First-principles data

With r2SCAN+U, we obtain for NiIrO4 (I41md) a volume of 10 Å^3/atom. With r2SCAN meta-GGA, we obtain for AgReO4 (I41/amd) a volume of 16 Å^3/atom. Experiment gives AgReO4 (I41/a) a volume of 14.18 Å³/atom (297 K, diffraction). With r2SCAN meta-GGA, we obtain for RuOF (Pmn21) a volume of 11 Å^3/atom. Calculations on K3CoO2 (P42/mnm) with DFT (PBE) yield a volume of 22 Å^3/atom. Calculations on SrCr2UO6 (Pmn21) with r2SCAN meta-GGA yield a volume of 12 Å^3/atom. With r2SCAN meta-GGA, we obtain for K2CaSnO4 (I-4) a volume of 19 Å^3/atom. With r2SCAN+rVV10, we obtain for Sr5Pb2S2I10 (P3m1) a volume of 40 Å^3/atom. With r2SCAN+U, we obtain for MgV2F6 (P21) a volume of 12 Å^3/atom. With HSE06 hybrid DFT, we obtain for SrReO3N (P41) a volume of 15 Å^3/atom. With r2SCAN+rVV10, we obtain for NaInCl2F2 (P2/c) a volume of 19 Å^3/atom. Calculations on A15 Cr3Si (NM calculation) with r2SCAN meta-GGA yield a volume of 11 Å^3/atom. Experimentally, Cr3Si (Pm-3n) has a volume of 11.81 Å³/atom (diffraction). Calculations on ScCrN2 (R-3m) with DFT (PBE) yield a volume of 10 Å^3/atom. With r2SCAN+U, we obtain for RbFeTcO5 (C2/m) a volume of 14 Å^3/atom. With r2SCAN+U, we obtain for NaCaVF5 (Cc) a volume of 14 Å^3/atom. Calculations on half-Heusler TiPdSb with DFT (PBE) yield a volume of 20 Å^3/atom. Calculations on Ge2Si2BiAs5 (P-3m1) with r2SCAN+rVV10 yield a volume of 25 Å^3/atom.